Zr₃Rh₄In (#51) | r²SCAN | plasma energy ħω_p: 3.46 eV | vF,rms: 3.50 ×10⁵ m/s | ρ0 × λ: 15.4 ×10⁻¹⁶ Ω m² | lowest Drude plasma frequency: 2.31 eV | largest intraband plasma frequency: 4.05 eV | figure of merit ρλ along the optimal transport axis: 11.9 ×10⁻¹⁶ Ω m²
Y₂RuCuC (#123) | r²SCAN | plasma energy ħω_p: 4.40 eV | vF,rms: 5.68 ×10⁵ m/s | ρ0 × λ: 15.1 ×10⁻¹⁶ Ω m² | lowest Drude plasma frequency: 3.69 eV | largest intraband plasma frequency: 5.56 eV | figure of merit ρλ along the optimal transport axis: 9.86 ×10⁻¹⁶ Ω m²
Sr₃TiNb₂O₉ (#164) | r2SCAN+U | plasma energy ħω_p: 3.90 eV | vF,rms: 5.67 ×10⁵ m/s | ρ0 × λ: 18.6 ×10⁻¹⁶ Ω m² | lowest Drude plasma frequency: 3.84 eV | largest intraband plasma frequency: 3.93 eV | figure of merit ρλ along the optimal transport axis: 18.4 ×10⁻¹⁶ Ω m²
SrRhIn₂Al₂ (#51) | r²SCAN | plasma energy ħω_p: 3.59 eV | vF,rms: 7.06 ×10⁵ m/s | ρ0 × λ: 28.3 ×10⁻¹⁶ Ω m² | lowest Drude plasma frequency: 2.84 eV | largest intraband plasma frequency: 4.46 eV | figure of merit ρλ along the optimal transport axis: 18.8 ×10⁻¹⁶ Ω m²
EuPdSi₃ (#107) | r²SCAN | plasma energy ħω_p: 4.31 eV | vF,rms: 5.52 ×10⁵ m/s | ρ0 × λ: 15.4 ×10⁻¹⁶ Ω m² | lowest Drude plasma frequency: 3.32 eV | largest intraband plasma frequency: 4.72 eV | figure of merit ρλ along the optimal transport axis: 13.3 ×10⁻¹⁶ Ω m²
fluorite-type lanthanum dihydride (#225) | r²SCAN | plasma energy ħω_p: 3.97 eV | vF,rms: 5.47 ×10⁵ m/s | ρ0 × λ: 17.3 ×10⁻¹⁶ Ω m² [experiment: LaH2 (Fm-3m): plasma energy = 3.88 eV (film, ellipsometry)]
Rb₃Ce₃CdS₈ (#166) | r2SCAN+rVV10 | plasma energy ħω_p: 0.14 eV | vF,rms: 0.13 ×10⁵ m/s | ρ0 × λ: 376 ×10⁻¹⁶ Ω m² | lowest Drude plasma frequency: 0.02 eV | largest intraband plasma frequency: 0.17 eV | figure of merit ρλ along the optimal transport axis: 253 ×10⁻¹⁶ Ω m²
SrMg₃Ge₂ (#12) | r²SCAN | plasma energy ħω_p: 2.56 eV | vF,rms: 4.56 ×10⁵ m/s | ρ0 × λ: 37.1 ×10⁻¹⁶ Ω m² | lowest Drude plasma frequency: 1.22 eV | largest intraband plasma frequency: 3.12 eV | figure of merit ρλ along the optimal transport axis: 26.5 ×10⁻¹⁶ Ω m²
Ca₂Cu₂Zn₃ (#12) | r²SCAN | plasma energy ħω_p: 5.49 eV | vF,rms: 6.95 ×10⁵ m/s | ρ0 × λ: 12.4 ×10⁻¹⁶ Ω m² | lowest Drude plasma frequency: 4.05 eV | largest intraband plasma frequency: 6.28 eV | figure of merit ρλ along the optimal transport axis: 9.83 ×10⁻¹⁶ Ω m²
TbNiIn (#189) | r²SCAN | plasma energy ħω_p: 3.61 eV | vF,rms: 3.12 ×10⁵ m/s | ρ0 × λ: 14.6 ×10⁻¹⁶ Ω m² | lowest Drude plasma frequency: 3.06 eV | largest intraband plasma frequency: 4.51 eV | figure of merit ρλ along the optimal transport axis: 9.11 ×10⁻¹⁶ Ω m²
La₄Mg₃Ni (#123) | r²SCAN | plasma energy ħω_p: 3.04 eV | vF,rms: 3.78 ×10⁵ m/s | ρ0 × λ: 22.0 ×10⁻¹⁶ Ω m² | lowest Drude plasma frequency: 2.74 eV | largest intraband plasma frequency: 3.18 eV | figure of merit ρλ along the optimal transport axis: 18.7 ×10⁻¹⁶ Ω m²
La6AuAl2 (P-62m) | r²SCAN | plasma energy ħω_p: 2.34 eV | vF,rms: 2.29 ×10⁵ m/s | ρ0 × λ: 23.9 ×10⁻¹⁶ Ω m² | lowest Drude plasma frequency: 1.90 eV | largest intraband plasma frequency: 3.03 eV | figure of merit ρλ along the optimal transport axis: 16.2 ×10⁻¹⁶ Ω m²